[QSGW with the vertex] defect chalcopyrite zinc indium telluride: bandgap Eg (QSGW + vertex) = 1.98 eV, Eg^dir (QSGW + vertex) = 1.98 eV; vs experiment: band gap 1.4 eV (roughly, a direct gap, at an unstated temperature, by optical absorption), smallest direct gap 1.87 eV (reflectivity)
[HSE06] Sr22Nb10O47 (P1): theoretical bandgap = 4.14 eV
[r2SCAN] Zr2NiGe (P21/m), (100) surface, no spin: work function φ = 3.34 eV
[r2SCAN, averaged at 300 K, over all directions] O5Ra2Y2 (No. 55): mean hole effective mass mh* = 4.53 m0
[r2SCAN] Mg3Si2 (No. 127), S_{i} center: volume change on inserting one S atom = 19.4 Å^3, change in total magnetization of the cell upon insertion of one S atom = 0.00 μB
[PBEsol] Zr3Zn3N (Fd-3m), (111) surface: specific surface energy = 1.88 J/m²
[PBEsol] Lu3Pd2Ga9 (Immm): density = 9.50 g/cc, signed distance to the hull of all other phases (positive above) = 8 meV atom⁻¹, Fermi-level density of states = 0.18 per eV per atom
[r2SCAN] NdIr2Zn9 (I41/amd), (112) surface: work function φ = 4.08 eV